r2SCAN+rVV10 gives an ultrathin sheet of BN (boron nitride) [P-6m2] (4 ML) (remark: doubtful) an ionization energy of 6.11 eV. LDA predicts that an ultrathin sheet of monoclinic indium monoselenide [C2/m] (1-layer slab) has an ionization energy of 5.55 eV. PBE gives the (11-20) surface of In2BAs3 [P3m1] (8.1 Å film) an ionization energy of 4.74 eV. PBE+rVV10L gives the (100) surface of Ca2SnO4 [Pbam] (8.6 Å film) an ionization energy of 5.63 eV. LDA gives the (110) surface plane of zinc-blende aluminium phosphide (t_film = 9.7 Å) an ionization energy of 5.86 eV. rVV10 predicts that an ultrathin sheet of WS2 (tungsten disulphide) [P63/mmc] (2 ML) has an ionization energy of 5.47 eV. Experiment gives WS2 (R3m) an ionisation energy of 5.74 eV (film, 1 layer). PBE gives the (110) surface of PbSn4Se5 [I4/mmm] (9.0 Å film) an ionization energy of 4.04 eV. optB88-vdW gives the (11-20) surface plane of Pb2STe [R-3m] (t_film = 4.4 Å) an ionization energy of 4.84 eV. HSEsol predicts that As_Se (next to 3 Sb) in a sheet of BiSbSe3 (substituted fraction x = 1/21) (remark: doubtful) has an ionization energy of 5.92 eV. PBE predicts that the (010) surface plane of Ge3S2SeSn3Te3 [Cm] (t_film = 6.2 Å) has an ionization energy of 4.46 eV. PBE predicts that an ultrathin sheet of α-germanium monoselenide [Pnma] (2 ML) has an ionization energy of 4.50 eV. Experimentally, GeSe (orthorhombic (GeS-type, Pnma)) has an ionisation energy of 5.47 eV (photoemission). LDA gives an ultrathin sheet of 1T-hafnium disulphide (2 ML) an ionization energy of 6.47 eV. PBEsol predicts that the (010) surface plane of orthorhombic barium chloride [Pnma] (t_film = 9.3 Å) has an ionization energy of 6.67 eV. PBEsol predicts that the (001) surface plane of HfOS (hafnium oxysulfide) [P213] (t_film = 5.7 Å) has an ionization energy of 5.80 eV. PBE gives the (100) surface plane of MgSiO3 (magnesium metasilicate) [C2/m] (t_film = 18.8 Å) an ionization energy of 7.71 eV. WC predicts that the (110) surface of stishovite (SiO2) [P42/mnm] (14.8 Å film) has an ionization energy of 7.89 eV. Experiment gives SiO2 (amorphous) an ionisation energy of 9.4 eV.